DFT results

According to DFT (r2SCAN), BiZn4CsAs2 (P4/mmm) (at 0.5 GPa) has an atomic volume of 25.0 Å³/atom.
According to PET-OMat-S (machine-learned potential), ScLaNa2SeS3 (Pm) (+1% biaxial strain in the (010) plane) has an atomic volume of 24.3 Å³/atom.
According to PET-MAD-S 1.6 (machine-learned potential), Cd3MgBa2Ge4 (C222) has an atomic volume of 24.9 Å³/atom.
According to DFT-PBEsol, V4NbZr (F-43m) (+1% uniaxial strain along [111]) has an atomic volume of 15.3 Å³/atom.
At the DFT-PBEsol level, AlNaCs2BrF5 (I4mm) shows an atomic volume of 20.3 Å³/atom.
At the rigid-ion Morse (force field) level, Sr2Mg3O5 (Immm) (+1.6% uniaxial strain along [001]) shows an atomic volume of 13.2 Å³/atom.
According to MACE-MPA-0+D3(BJ) (machine-learned potential), cubic SrCl2 (-2.4% uniaxial strain along [110]) has an atomic volume of 27.9 Å³/atom. As measured, unstrained SrCl2 (Fm-3m) has a volume of 28.23 Å³/atom (diffraction).
At the DFT-PBEsol level, NiSi2P3 (Imm2) (+2% uniaxial strain along [100]) shows an atomic volume of 17.1 Å³/atom.
At the r2SCAN+rVV10 level, Mo2S3Se (Pm) shows an atomic volume of 18.7 Å³/atom.
At the r2SCAN+rVV10 level, IrLaSb (P6_3/mmc) shows an atomic volume of 24.7 Å³/atom.
At the hybrid DFT (HSE06) level, Li2ZrHf (P4mm) shows an atomic volume of 21.7 Å³/atom.
At the DFT (LDA) level, PbGeSi2O8 (Immm) shows an atomic volume of 9.6 Å³/atom.